When Nb₅V₅Si₆ (Pm) is calculated with r2SCAN meta-GGA, the mean atomic volume is 14.4 Å³ per atom.

Measurements on AgSbF6 (Ia-3) find a volume of 14.93 Å³/atom (diffraction). We ran r2SCAN meta-GGA on AgSbF6 (Fm-3m) and found that its mean atomic volume is 20.1 Å³ per atom.

When WPd₇Pt₄ (P-1) is calculated with r2SCAN meta-GGA, the mean atomic volume is 15.0 Å³ per atom.

We ran r2SCAN meta-GGA on VNi₃Pd₁₂ (P4/mmm) and found that its mean atomic volume is 14.2 Å³ per atom.

We ran r2SCAN+rVV10 on CeAu2Cl6 (C2/c) and found that its mean atomic volume is 26.9 Å³ per atom.

We ran r2SCAN+rVV10 on BiIn₂SnSe₄ (P2/m) and found that its mean atomic volume is 26.7 Å³ per atom.

We ran r2SCAN+rVV10 on K₃YBi₂Te₆ (C2/m) and found that its mean atomic volume is 36.0 Å³ per atom.

We ran r2SCAN+rVV10 on Sn₃Bi₂As₆ (R3m) and found that its mean atomic volume is 24.9 Å³ per atom.

We ran r2SCAN meta-GGA on GaCr₃HfSe₈ (R3m) and found that its mean atomic volume is 22.6 Å³ per atom.

When Rb₂Pb₂Te₃ (C2/c) is calculated with r2SCAN+rVV10, the mean atomic volume is 40.4 Å³ per atom.

We ran r2SCAN meta-GGA on Sc₄GeSiC₂ (P-6m2) and found that its mean atomic volume is 16.5 Å³ per atom.

When Zr₃CN₂ (C2/c) is calculated with r2SCAN meta-GGA, the mean atomic volume is 12.4 Å³ per atom.